MgZn4S3Se2 (space group R3m), [1-100] axis strained uniaxially by +2.4% by PET-OMat-S (machine-learned potential) -> volume per atom 22.4 Å3/atom
C15 LaNi2 (space group Fd-3m) by HSEsol -> volume per atom 15.7 Å3/atom [experimental value: volume 16.80 Å³/atom (diffraction)]
Mn2InGa (space group P4/mmm) by PBEsol -> volume per atom 14.4 Å3/atom
Tl3OI (space group Pm-3m) by N12 -> volume per atom 29.7 Å3/atom
Ni3In2Sn (space group P6/mmm) by r2SCAN+SOC -> volume per atom 17.0 Å3/atom
K2PdO2 (space group Immm) by r2SCAN -> volume per atom 16.1 Å3/atom
LuAlO3 (space group P21/m) by r2SCAN -> volume per atom 13.0 Å3/atom
La2PdZnO6 (space group R-3) by MACE-MPA-0+D3(BJ) (machine-learned potential) -> volume per atom 12.5 Å3/atom